DFT results

We ran r²SCAN on Mn₂Co₃Al in No. 65 and found that its theoretical band gap is 0.00 eV.
We ran HSE06 with spin-orbit coupling on Hg₃(BH₄)₂Te₂ in No. 199 and found that its theoretical band gap is 3.10 eV.
When Er₂FeNiC₂ in No. 131 is calculated with r²SCAN (remark: 4f levels left out), the theoretical band gap is 0.00 eV.
We ran r²SCAN on HfSi₆ in No. 71 and found that its theoretical band gap is 0.00 eV.
We ran r²SCAN on V₃Fe₃Sn₄ in No. 12 and found that its theoretical band gap is 0.00 eV.
We ran r²SCAN on Al₉P in No. 6 and found that its theoretical band gap is 0.00 eV.
We ran r²SCAN on ScGeNbO₆ in No. 2 and found that its theoretical band gap is 2.64 eV.
We ran HSE on Sr₂CrMn₂As₂O₂ in No. 139 and found that its theoretical band gap is 1.44 eV.
When BaTe in No. 63 is calculated with r²SCAN+rVV10, the theoretical band gap is 1.62 eV.
When Be3N2 in Pnma is calculated with r²SCAN, the theoretical band gap is 3.14 eV. Experiment gives Be3N2 (Ia-3) a band gap of 3.8 eV (film, ellipsometry).
When NbMnSb in F-43m is calculated with r²SCAN, the theoretical band gap is 0.00 eV.
We ran HSE on LuScCl₄ in No. 164 and found that its theoretical band gap is 0.81 eV.
We ran r²SCAN on YCu₂Si in No. 194 and found that its theoretical band gap is 0.00 eV.
We ran r²SCAN on Zr2VMn3 in P63/mmc and found that its theoretical band gap is 0.00 eV.
When B₂O₃ in No. 145 is calculated with r²SCANh, the theoretical band gap is 10.34 eV. Experiment gives B2O3 (amorphous) an optical gap of 7.2 eV (UV absorption edge).
When ThVO₄ in No. 141 is calculated with r²SCANh, the theoretical band gap is 1.70 eV.